{"compound": "C12H18Cd2Cl4N6Se2", "space_group": "P-1", "method": "HSE06+D3(BJ)", "bulk modulus [GPa]": 13}
{"compound": "tetragonal Y-Os-Au compound Y3Os2Au", "space_group": "P4/mmm", "method": "DFT (PBEsol)", "remark": "without LO-TO splitting", "ω_max(Γ) [cm-1]": 222}
{"compound": "orthorhombic calcium zirconium oxide (Ca4Zr4O11)", "space_group": "Amm2", "method": "HSE06 hybrid DFT", "mean atomic volume [Å³/atom]": 14}
{"compound": "orthorhombic tin platinum sulfide (SnPtS4)", "space_group": "Imma", "method": "SG4", "hole effective mass (harmonic mean over directions) [m_0]": 0.643}
{"compound": "monoclinic Mn-Fe-Pd compound Mn3FePd4", "space_group": "P2/m", "system": "-0.5% biaxial strain parallel to (001)", "method": "PET-OMat-S (machine-learned potential)", "mean atomic volume [Å³/atom]": 15}
{"compound": "orthorhombic ordered Si2.5Ge0.5C2", "space_group": "Imm2", "system": "-1% uniaxial strain parallel to [100]", "method": "LAK", "mean density of states in a window of roughly ±0.2 eV centred on EF [states/eV per atom]": 0.074}
{"compound": "TiO2", "space_group": "P3121", "method": "DFT (PBEsol)", "mean atomic volume [Å³/atom]": 20, "experimental value": "TiO2 (P42/mnm): volume 10.41 Å³/atom (diffraction)"}
{"compound": "trigonal Al3InSbAs3", "space_group": "P3m1", "method": "WC", "hole effective mass (harmonic mean over directions) [m_0]": 0.189}
{"compound": "monoclinic nickel platinum palladium silicide (NiPt2PdSi4)", "space_group": "Pm", "method": "SevenNet-l3i5 (machine-learned potential)", "mean atomic volume [Å³/atom]": 15}
{"compound": "hexagonal hafnium cadmium carbide (Hf4CdC3)", "space_group": "P6_3/mmc", "method": "r2SCAN meta-GGA", "E_form [eV atom⁻¹]": -1.0}
{"compound": "trigonal ScSiTe3", "space_group": "P-31m", "method": "r2SCAN+D3(BJ)", "hole effective mass (harmonic mean over directions) [m_0]": 0.302, "shear modulus (VRH average) [GPa]": 17.20, "Hill Young's modulus EH [GPa]": 42.20, "elastic stiffness c11 [GPa]": 80.55, "elastic stiffness c12 [GPa]": 18.18}
{"compound": "hexagonal tungsten iron phosphide (W2Fe3P)", "space_group": "P6_3/mmc", "method": "GAM", "net magnetization [μB per atom]": 1.1}